* Cu4CoPtNi2 [P4mm]: PET-OMat-S (machine-learned potential) shear modulus (Hill average) 41.37 GPa, Young's modulus (Hill average) 115.0 GPa, elastic constant C11 179.6 GPa, elastic constant C12 174.4 GPa, elastic constant C13 170.5 GPa, elastic constant C33 183.0 GPa
* F₄KNaNi [Fmm2], at 2.5 GPa: PBE longest distance from Ni to its first shell of neighbours 2.053 Å, change in volume -4.296 %
* O₆PbSr₂Zr [Amm2]: r2SCAN theoretical smallest direct gap 1.781 eV
* cubic perovskite BiKO₃: BLYP density of states within about 0.2 eV of the Fermi level 0.647 states/eV per atom
* CNTa₂ [P3m1]: r²SCAN+D3(BJ)-ATM volume 13 Å³/atom
* Fe₂NiPt [Pmmm]: PBEsol bulk modulus 222 GPa
* CaSn₂Ti₂ [P4/nmm]: LDA theoretical band gap 0.0 eV
* HfO₈Si₃ [C2]: PBEsol mean distance from the Hf site to its 4 nearest neighbours 1.927 Å
* TiTaO4 [Cmmm]: r2SCAN magnetic moment 0.1 μB/atom
* Janus SSeSn: LDA formation energy -0.4 eV/atom
* InGaAs2 [Cm], +2.4% uniaxial strain along [100], other dimensions held: PBE mean distance to the nearest neighbour 2.560 Å, shortest distance from As to its first shell of neighbours 2.506 Å, longest distance from As to its first shell of neighbours 2.731 Å
* KSe [P-62m]: PBEsol (remark: without LO-TO splitting) highest zone-center phonon 261 cm-1
* GeO₆Sc₂Zn [I4/m]: r²SCAN+rVV10 hole mass (harmonic mean over directions) 0.968 m_e
* 2H-CSi: GW (G0W0@PBEsol) theoretical band gap 3.1 eV [experimental value: band gap 3.2 eV (2H)]
* NaLaZr2O6 [Fm-3m]: TPSS theoretical band gap 3.1 eV
* ordered ZnS₀.₈₇₅Te₀.₁₂₅ [P3m1], -1.2% [11-20] uniaxial strain: MACE-MPA-0 (machine-learned potential) energy relative to the unstrained cell 0.711 meV/atom, uniaxial stress, positive in tension -0.905 GPa
* InGaAlSb3 [Cm], started as Cm (form 1): LAK (remark: doubtful: it includes the strain energy of another functional's geometry) formation energy -0.3 eV/atom
* Co₃GeRuSi₃ [R3], (0001)-plane biaxial strain: +1.5%: PBEsol lattice constant a 6.449 Å, lattice constant c 7.835 Å, density 7.676 g/cm³, mean distance to the nearest neighbour 2.328 Å, shortest distance from Si to its first shell of neighbours 2.315 Å, longest distance from Si to its first shell of neighbours 2.897 Å
* B₄ReTc [C2/m], (001)-plane biaxial strain: -1.5%: PBE theoretical band gap 0.0 eV
* CsCl-type LiMg: PBEsol density 1.307 g/cm³, mean distance to the nearest neighbour 2.955 Å, lattice constant a 3.412 Å, mean distance from the Li site to its 8 nearest neighbours 2.955 Å
* CoSb [P6₃/mmc], lattice parameters set to CoAs values: LAK magnetic moment 0.0 μB/atom
* SmCuGa3 [I-4m2]: PBE formation energy -0.4 eV/atom
* fluorite-type Ga₂Pt: PBE (remark: without LO-TO splitting) highest zone-center phonon 164 cm-1
* O₅TiW [Pmc2₁], (001)-plane biaxial strain: +2%: PBE theoretical smallest direct gap 2.183 eV
* CsCl-type AuCs: r2SCAN hole mass (harmonic mean over directions) 0.212 m_e
* O₈Si₂SnTi [I-4m2]: SevenNet-l3i5 (machine-learned potential) bulk modulus 217 GPa
* wurtzite CdS [P63mc], -2.4% biaxial strain in the (0001) plane: LDA volume 24 Å³/atom [experimental value: unstrained CdS (P63mc): volume 25.12 Å³/atom (diffraction)]
* CuF₄Sb [Cmmm], at 8 GPa: optB88-vdW (remark: doubtful) density of states within about 0.2 eV of the Fermi level 0.492 states/eV per atom
* body-centered cubic Mo: PBE density of states within about 0.2 eV of the Fermi level 0.620 states/eV per atom, mean Fermi velocity 7.938 10⁵ m/s
* GaS [F-43m]: PET-MAD-S 1.6 (machine-learned potential) (remark: doubtful: it includes the strain energy of another functional's geometry) formation energy -0.1 eV/atom [experimental value: GaS (P63/mmc): formation enthalpy -209.2 kJ/mol (298 K)]
* ordered CdS₀.₄Se₀.₄Te₀.₂ [I-4m2], (100)-plane biaxial strain: -0.75%: Stillinger-Weber (force field) volume 27 Å³/atom
* ordered PtNiSi₀.₅Ge₁.₅ [Pm], (001) biaxial strain, ε∥ = +3%, ε⊥ = 0: PBE density of states within about 0.2 eV of the Fermi level 0.366 states/eV per atom, energy relative to the unstrained cell 25.23 meV/atom, mean in-plane stress, positive in tension 8.246 GPa